compound & space group & system & functional & remark & result & measured \\
\hline
orthorhombic SrBiO2I & Cmcm, orthorhombic & - & DFT-HSE06 & without LO-TO splitting & highest optical phonon frequency at Γ 549 1/cm & - \\
monoclinic Li3NbO4 & C2, monoclinic & - & DFT-HSE06 & - & magnetic moment 0.00 μB per atom & - \\
hexagonal Y2PtC & P6_3/mmc, hexagonal & - & DFT-r2SCAN & - & magnetic moment 0.00 μB per atom & - \\
trigonal NaTc3O9 & P-3m1, trigonal & - & DFT-r2SCAN & - & rms electron velocity at the Fermi level 6.95 10⁵ m/s & - \\
tetragonal La2CoAlO6 & I4/m, tetragonal & ISPIN = 1 & r2SCAN+U & - & theoretical density 6.99 g/cc & - \\
trigonal Sn3Sb5 & P-3m1, trigonal & - & DFT-r2SCAN & - & rms electron velocity at the Fermi level 6.13 10⁵ m/s; ωp,mid/ωp,min 1.6 & - \\
SrCaSn & Pnma & - & DFT-r2SCAN & - & magnetic moment 0.00 μB per atom & - \\
trigonal BiCdAsBr2 & P3m1, trigonal & - & r2SCAN+D4 & - & average electron effective mass 0.12 m_e & - \\
tetragonal ZrTi3Sb2 & P4/mmm, tetragonal & - & DFT-r2SCAN & - & V/N 19.9 Å³/atom & - \\
orthorhombic LiTiIn2 & Cmmm, orthorhombic & - & DFT-r2SCAN & - & magnetic moment 0.00 μB per atom & - \\
tetragonal LiThSb & I4/mmm, tetragonal & - & DFT-r2SCAN & - & formation energy per atom -0.80 eV atom⁻¹ & - \\
rhombohedral Na3CoH6 & R-3, rhombohedral & - & DFT-r2SCAN & - & theoretical density 2.28 g/cc; energy relative to competing phases 20 meV atom⁻¹; cohesion energy 2.49 eV atom⁻¹ & - \\
TlTiSbO6 & P312 & - & DFT-HSE06 & - & computed band gap 2.98 eV & - \\
cubic LuScRuPt & F-43m, cubic & - & DFT-r2SCAN & - & magnetic moment 0.00 μB per atom & - \\
rhombohedral HgSi2O4 & R-3m, rhombohedral & - & DFT-r2SCAN & or more & maximum directional electron effective mass 50 m_e & - \\
rhombohedral ScMo2Zn5C2 & R-3m, rhombohedral & - & r2SCAN+rVV10 & - & spin polarization of the current (negative for minority spin) 0.0 %; rms electron velocity at the Fermi level 6.12 10⁵ m/s; minimum plasma frequency over all directions 3.35 eV; electron mean free path–resistivity product λρ_0 12.5 10⁻¹⁶ Ω m²; ρλ along the best axis 10.3 10⁻¹⁶ Ω m²; product of bulk resistivity and mean free path along the least favourable axis 21.6 10⁻¹⁶ Ω m² & - \\
rhombohedral KNb(BO3)2 & R-3, rhombohedral & - & DFT-r2SCAN & - & theoretical density 3.31 g/cc; energy relative to competing phases 20 meV atom⁻¹; cohesion energy 6.35 eV atom⁻¹ & - \\
orthorhombic Au2BrCl & Pmmn, orthorhombic & - & DFT-HSE06 & - & computed band gap 3.05 eV & - \\
rhombohedral BeNiF6 & R-3, rhombohedral & - & r2SCAN+U, harmonic & - & lowest ω_opt(Γ) (r2SCAN+U, < 0 if imaginary) 169 1/cm; ω_max(Γ) (r2SCAN+U, no LO-TO splitting) 643 1/cm; lowest phonon frequency at cell-doubling wave vectors (r2SCAN+U, negative if imaginary) 124 1/cm; r2SCAN+U most negative phonon frequency (0 if no imaginary modes) 0 1/cm; upper limit of the r²SCAN+U phonon spectrum 713 1/cm; centroid of the r2SCAN+U phonon DOS 361 1/cm & - \\
orthorhombic KAlTiO4 & Pna2_1, orthorhombic & - & DFT-r2SCAN & - & V/N 16.0 Å³/atom & - \\
orthorhombic In2S3 & Pbcn, orthorhombic & - & a learned potential, at 300 K with vibrations, on a structure that the potential relaxed and DFT didn't & - & volume at 300 K from a machine-learned potential including vibrational effects 21.13 Å³/atom & In2S3 (R-3c): volume 21.83 Å³/atom (diffraction) \\
orthorhombic CsSrBr3 & Pnma, orthorhombic & - & DFT-r2SCAN & - & theoretical density 3.72 g/cc; cohesion energy 3.59 eV atom⁻¹ & - \\
monoclinic K2Zn2AlAs3 & Pm, monoclinic & - & DFT-r2SCAN & - & magnetic moment 0.00 μB per atom & - \\
monoclinic K3H2(OH) & Cm, monoclinic & - & rev-vdW-DF2 & - & V/N 18.8 Å³/atom & - \\